{"compound": "Ag3AuSe2", "space_group": "R-3m", "method": "HSE06", "volume [Å³ per atom]": 30, "measured": "Ag3AuSe2 (I4132): volume 20.62 Å³/atom (diffraction)"}
{"compound": "Nb4ZnAlN2", "space_group": "P-6m2", "method": "r²SCAN", "volume [Å³ per atom]": 14}
{"compound": "Al4NP2Sb", "space_group": "P-4m2", "method": "SOGGA", "volume [Å³ per atom]": 19}
{"compound": "MgPb2SnS4", "space_group": "P2/m", "system": "+2.4% uniaxial strain along [100]", "method": "r²SCAN", "volume [Å³ per atom]": 24}
{"compound": "ZrOsSi", "space_group": "P-62m", "method": "HSE06", "volume [Å³ per atom]": 16}
{"compound": "SrRuCdH6", "space_group": "R3m", "method": "r²SCAN", "volume [Å³ per atom]": 11}
{"compound": "WIr2", "space_group": "Cmcm", "method": "SevenNet-0 (machine-learned potential)", "volume [Å³ per atom]": 15}
{"compound": "L12 TaIr3", "space_group": "Pm-3m", "system": "under an applied pressure of 2 GPa", "method": "LDA", "volume [Å³ per atom]": 14, "measured": "TaIr3 (Pm-3m) at ambient pressure: volume 14.70 Å³/atom (diffraction)"}
{"compound": "BaNiPF", "space_group": "P4/nmm", "method": "PBEsol", "volume [Å³ per atom]": 18}
{"compound": "Ta3In", "space_group": "Pm-3n", "method": "r²SCAN", "volume [Å³ per atom]": 19}
{"compound": "ordered Ti2In0.5Al0.5", "space_group": "P-6m2", "method": "PBEsol", "volume [Å³ per atom]": 17}
{"compound": "ordered Sn0.5Ge0.5N", "space_group": "I-42d", "method": "HSE06", "volume [Å³ per atom]": 14}
{"compound": "SrCa4CdSe6", "space_group": "C2/m", "method": "PET-OMat-S (machine-learned potential)", "volume [Å³ per atom]": 27}
{"compound": "SrNiCuSi", "space_group": "R3m", "method": "SCAN", "volume [Å³ per atom]": 19}
{"compound": "ScAgSeTe", "space_group": "R-3m", "system": "under an applied pressure of 1.5 GPa", "method": "r²SCAN+SOC", "volume [Å³ per atom]": 24}
{"compound": "HfPd2Al", "space_group": "P4/mmm", "method": "PBEsol", "volume [Å³ per atom]": 16}
{"compound": "Y3GaO6", "space_group": "Cmc21", "system": "under an applied pressure of 12 GPa", "method": "N12", "volume [Å³ per atom]": 12}
{"compound": "AgHg2InSe4", "space_group": "I-42m", "system": "(001)-plane biaxial strain: -2%", "method": "PBEsol", "volume [Å³ per atom]": 28}
{"compound": "VMnGa", "space_group": "I4mm", "method": "HSE06", "volume [Å³ per atom]": 12}
{"compound": "Ag2AuZn3", "space_group": "R-3m", "method": "PBEsol", "volume [Å³ per atom]": 16}
{"compound": "Ag2ZnGeS4", "space_group": "Pc", "method": "HSE06", "volume [Å³ per atom]": 22}
{"compound": "Mo2RuIr5Al4", "space_group": "I4/mmm", "method": "r²SCAN", "volume [Å³ per atom]": 14}
{"compound": "Ba2ScBiO6", "space_group": "Fm-3m", "method": "PBEsol", "volume [Å³ per atom]": 15}
{"compound": "ordered LaP0.75Sb0.25", "space_group": "Cmmm", "method": "PBEsol", "volume [Å³ per atom]": 28}
{"compound": "BaSrCu3O5", "space_group": "Amm2", "system": "(001)-plane biaxial strain: -1%", "method": "HSE06", "volume [Å³ per atom]": 15}
{"compound": "W2IrRh", "space_group": "P4/mmm", "method": "LDA", "volume [Å³ per atom]": 14}
{"compound": "CsRb2MgCl5", "space_group": "Immm", "method": "LDA", "volume [Å³ per atom]": 29}
{"compound": "Ga2Al2BN5", "space_group": "Imm2", "method": "AM05", "volume [Å³ per atom]": 10}
{"compound": "Zn2ZrTiO6", "space_group": "R3", "method": "PBEsol", "volume [Å³ per atom]": 11}
{"compound": "Zn2Ge2P3Sb", "space_group": "C2", "system": "uniaxially strained by -1.2% along [010]", "method": "PBEsol", "volume [Å³ per atom]": 21}
{"compound": "ordered Mg0.5Zn0.5O", "space_group": "P-4m2", "method": "PBEsol", "volume [Å³ per atom]": 12}
{"compound": "γ-TiAl", "space_group": "P4/mmm", "system": "-2% uniaxial strain along [001]", "method": "PBEsol", "volume [Å³ per atom]": 16}